| formula | symmetry | system | theory | remark | result | experiment |
|---|---|---|---|---|---|---|
| kyanite (Al₂SiO₅) | - | neutral Al antisite on the Si site (Al(Si)) (site 1 of 2), relative to the pure elements, supercell of 32 atoms | r²SCAN+D4 | doubtful: it includes the strain energy of another functional's geometry | E_form 2.48 eV | - |
| Ga8TeSe7 | P3m1 | neutral Ga vacancy (site 2 of 8), 48-atom cell, from the pure elements | MACE-MPA-0 (machine-learned potential) | doubtful: it includes the strain energy of another functional's geometry | E_form 2.05 eV | - |
| SnPbSeS | C2 | - | PET-OMAD-S (machine-learned potential) | - | formation energy from the elements -0.49 eV atom⁻¹ | - |
| TiSe | - | (100) film, about 10 Å thick, with S for the outermost Se | DFT (PBEsol) | - | WF 4.74 eV | - |
| ordered PtGe₀.₅Si₀.₅(100) surface | Pmn2₁ | film thickness 5.5 Å | DFT (PBE) | - | WF 4.75 eV | - |
| inverse Heusler AlCoMn₂ | F4̄3m | - | DFT (PBEsol) | doubtful | lattice parameter along the a axis 5.646 Å; crystal density 7.227 g/cm3; ⟨d_NN⟩ 2.445 Å; minimum nearest-neighbour distance 2.445 Å | a = 5.798 Å (polycrystal, powder X-ray diffraction) |
| In₄AgCo₆Pd | Pmm2 | - | DFT (PBEsol) | - | average DOS within approximately ±0.4 eV of the Fermi level 1.141 states/eV per atom; near-E_F spin polarization -53.80 %; highest spin moment of any atom 1.515 Bohr magnetons | - |
| beta-quartz SiO₂ | - | - | r2SCAN meta-GGA | doubtful: it includes the strain energy of another functional's geometry | formation energy from the elements -2.92 eV atom⁻¹ | SiO2 (alpha, P3121): formation enthalpy -910.94 kJ/mol, or -3.1471 eV/atom (298 K) |
| ordered MgS₀.₅Te₀.₅ | Cm | Bi dopant on a Te site (Bi(Te)) (site 1 of 2), with 12.5% bismuth | DFT (PBE) | doubtful | total spin magnetic moment of the cell 0.334 Bohr magnetons; highest spin moment of any atom 0.101 Bohr magnetons | - |
| Al₄CuRh | I422 | - | DFT (PBE) | - | average volume per atom 15.4 A^3/atom | - |
| Al₃Cu₂Ag(100) surface | C2 | film thickness 6.8 Å | optB88-vdW | doubtful: it includes the strain energy of another functional's geometry | γ_surf 0.70 J/m2 | - |
| ordered YGa₀.₇₅Al₀.₂₅N₂ | Pm | - | DFT-LDA | - | average volume per atom 14.3 A^3/atom | - |
| Ge₆TeS₅ | - | 2D sheet | PW91 | - | EA 3.39 eV | - |
| ordered AlP₀.₂₅As₀.₅Sb₀.₂₅(112̄0) surface | R3m | film thickness 10.2 Å | revTPSS | - | calculated energy gap 0.51 eV | - |
| PtHfSi(010) surface | Pnma | film thickness 5.8 Å | DFT-LDA | - | WF 4.79 eV | - |
| Ni₂Fe(001) surface | P2/m | film thickness 12.1 Å | r2SCAN meta-GGA | - | calculated energy gap 0.00 eV | - |
| Ga₅InN₆ | P3m1 | As dopant on a N site (As(N)) (site 1 of 6), 1 out of 18 | DFT (PBEsol) | - | calculated widest band gap in the vicinity of the Fermi level 0.600 eV; calculated energy gap between occupied and unoccupied states 0.600 eV | - |
| La2AuAgSb4 | P-4m2 | Cu substituting for Ag, 1 in 4 | DFT (PBEsol) | - | substitutional energy 0.19 eV | - |
| TiCoSi | P-62m | (10-10) surface, 10.3 Å film | DFT (PBEsol) | - | ⟨d_NN⟩ 2.391 Å; height difference between the highest and lowest nuclei in the film 9.248 Å; minimum nearest-neighbour distance 2.272 Å | - |
| fcc Ni | - | substitutional Ir dopant (Ir(Ni)), 1 out of 27 | DFT-LDA | - | substitutional energy 0.21 eV | - |
| HfMoS₄ | P6̄m2 | Bi dopant on a S site (Bi(S)) (next to 3 Mo), with 6.25% bismuth | DFT (PBEsol) | - | average DOS within approximately ±0.4 eV of the Fermi level 0.341 states/eV per atom | - |
| Ti₃WSe₅TeS₂ | P3m1 | - | optB88-vdW | doubtful: it includes the strain energy of another functional's geometry | formation energy referenced to the P3m1 phases of WTi₃Se₅Te₃ and WTi₃Se₅S₃ -7.925 meV atom⁻¹ | - |
| CrOCl | Pmmn | sheet, 2 layers | PBEsol+U | - | EA 5.20 eV | - |
| B1 CaO(001) surface | - | film thickness 14.3 Å | HSE06@PBE | - | calculated energy gap 4.34 eV | bulk CaO (NaCl type, Fm-3m): band gap 7.0 eV (approximate value) |
| VO₂(R) | - | - | HSEsol | - | calculated energy gap 0.00 eV | VO2 (P21/c): optical gap 0.6 eV (threshold of d-d transitions, optical absorption) |
| TiMg₂GeO₆ | R3 | neutral vacant Ge site (Va(Ge)), relative to the pure elements, supercell of 40 atoms | MACE-MPA-0 (machine-learned potential) | - | E_form 10.01 eV | - |
| Mo₂W(010) surface | Fmmm | film thickness 8.9 Å | DFT (PBEsol) | - | average DOS within approximately ±0.2 eV of the Fermi level 0.911 states/eV per atom | - |
| PbGeAs₂ | Cm | 2D sheet, 2 monolayers | PBE+D3(BJ) | - | calculated energy gap 0.17 eV | - |
| ordered PtPdGe₀.₅Si₀.₅ | Pmmm | neutral vacant Pt site (Va(Pt)), relative to the pure elements, supercell of 24 atoms | DFT (PBEsol) | - | E_form 1.52 eV | - |
| Bi₂Fe₂CuAu | - | film with its surfaces parallel to the (001) planes, around 8 angstroms thick, outermost bismuth swapped out for phosphorus | DFT (PBEsol) | - | magnetic moment 1.13 μB per atom | - |
| C15 Al₂Ca | Fd3̄m | neutral Ca antisite on the Al site (Ca(Al)), 24-atom simulation cell | DFT (PBEsol) | - | mean outward NN displacement Δr around the defect 0.121 Å; maximum atomic displacement in the host lattice 0.122 Å | - |
| ordered MoS₀.₇₅SeTe₀.₂₅ | Pm | As dopant on a Se site (As(Se)) (site 4 of 4), 1 out of 8 | PBE+D3(BJ) | - | substitutional energy 1.36 eV | - |